DFT results

When ZrPbS [#129] (-4.5% biaxial strain in the (001) plane) is calculated with GGA-PBEsol, the DOS at the Fermi level is 0.411 states/eV per atom, the strain-induced change in total energy is 72.30 meV atom⁻¹ and the direction-averaged in-plane stress σip (positive for tension) is -13.39 GPa.
We ran GGA-PBE on CdCuSn2O6 [#146] and found that its DOS at the Fermi level is 0.363 states/eV per atom, its near-EF spin polarization is -100 % and its max. atomic spin moment ms is 0.623 μB.
When fluorite-type CoSi2 [Fm-3m] is calculated with optB88-vdW, the DOS at the Fermi level is 0.337 states/eV per atom and the average Fermi velocity is 7.643 10⁵ m/s.
When InBi [#166] is calculated with DFT-LDA, the DOS at the Fermi level is 0.552 states/eV per atom, the average Fermi velocity is 12.31 10⁵ m/s and the energy difference ΔE with respect to the F-43m phase is 23.92 meV atom⁻¹.
When T′-Nd2CuO4 [I4/mmm] (-3% biaxial strain in the (001) plane) is calculated with GGA-PBE, the DOS at the Fermi level is 1.648 states/eV per atom, the near-EF spin polarization is 95.34 %, the max. atomic spin moment ms is 2.773 μB, the strain-induced change in total energy is 29.75 meV atom⁻¹ and the direction-averaged in-plane stress σip (positive for tension) is -12.37 GPa. As measured, Nd2CuO4 (I4/mmm) has an ordered moment of 1.3 μB (for Nd, roughly, at 0.4 K, by neutron scattering, on a single crystal).
We ran r2SCAN meta-GGA on MnFeNi2 [#123] (remark: not the ground state) and found that its DOS at the Fermi level is 0.571 states/eV per atom, its near-EF spin polarization is -51.31 % and its max. atomic spin moment ms is 3.545 μB.
When bcc Fe [#229] (+2.25% uniaxial strain along [110]) is calculated with SCAN, the DOS at the Fermi level is 0.863 states/eV per atom, the average Fermi velocity is 4.095 10⁵ m/s, the near-EF spin polarization is -52.91 % and the max. atomic spin moment ms is 2.546 μB. In the lab, unstrained Fe (bcc, Im-3m) shows an ordered moment of 2.22 μB (for Fe, polarised neutron diffraction).
We ran GGA-PBEsol on Ag5As [#155] (+1.6% biaxial strain in the (0001) plane) and found that its DOS at the Fermi level is 0.204 states/eV per atom, its strain-induced change in total energy is 3.401 meV atom⁻¹ and its direction-averaged in-plane stress σip (positive for tension) is 2.067 GPa.
We ran GGA-PBEsol on TaZn2 [#227] (+1% uniaxial strain along [111]) and found that its DOS at the Fermi level is 0.370 states/eV per atom, its strain-induced change in total energy is 1.130 meV atom⁻¹ and its uniaxial stress (tension positive) is 2.505 GPa.
When Cs2ZrF4I2 [#123] is calculated with RPBE, the DOS at the Fermi level is 0.519 states/eV per atom.
When rock-salt HfC is calculated with PBEsol+SOC, the DOS at the Fermi level is 0.139 states/eV per atom.
When KAu5 [#191] is calculated with GGA-PBEsol, the DOS at the Fermi level is 0.241 states/eV per atom.